Experiment gives BaTiO3 (R3m) a volume of 12.83 Å³/atom (diffraction). DFT-r2SCAN gives barium titanate (BaTiO3) [P-3m1] a volume of 13.3 Å³ per atom. DFT-PBE predicts that LaBS3 [Pna21] has a volume of 21.4 Å³ per atom. Measurements on TlTaS3 (Pnma) find a volume of 22.97 Å³/atom (diffraction). DFT-r2SCAN predicts that TlTaS3 [R3m] has a volume of 23.4 Å³ per atom. r²SCAN+U gives Na3Fe4O8 [R-3m] a volume of 11.2 Å³ per atom. r²SCANh predicts that LaCoO2 [R-3m] has a volume of 18.2 Å³ per atom. r²SCAN+U gives Co2HCl3 [P6322] a volume of 27.9 Å³ per atom. Measurements on ZnBa2S3 (Pnma) find a volume of 26.74 Å³/atom (diffraction). r²SCANh predicts that ZnBa2S3 [Pnma] has a volume of 26.9 Å³ per atom. DFT-PBE gives Be2Li10O7 [P-1] a volume of 8.3 Å³ per atom.